First-principles data

Ag3Au3O4 in No. 166, uniaxial ε_[0001] = +3.6%, ε_⊥ = 0; LDA; calculated band gap: 0.0 eV
Se10Sn3Ta2 in No. 164; r2SCAN+rVV10; calculated band gap: 0.0 eV
GaHf4In in No. 65; GGA-PBEsol; calculated band gap: 0.0 eV
TiTaNiSi5 in P4/mmm; HSE; calculated band gap: 0.0 eV
SrNb2O5 in Cmmm; r²SCAN; calculated band gap: 0.0 eV
BeCu2S4Si in No. 82; GGA-PBEsol; calculated band gap: 1.8 eV
AsIn4PSb2 in No. 121; HSE; calculated band gap: 0.4 eV
alpha-CdCs2I4; RS-DDH; calculated band gap: 4.8 eV
BaIrPb in No. 129, pressurized to 6 GPa; r²SCAN; calculated band gap: 0.0 eV
Al2AsSb in No. 187; HSE; calculated band gap: 0.0 eV
Ir3AgCu4 in Cm, +1% biaxial strain in the (001) plane; HSE; calculated band gap: 0.0 eV
Sr3V2O8 in R-3m, +1.5% uniaxial strain along [1-100]; MS0; calculated band gap: 4.1 eV; vs measured: unstrained Sr3V2O8 (R-3m): band gap = 3.45 eV (powder, 295 K, UV-visible diffuse reflectance)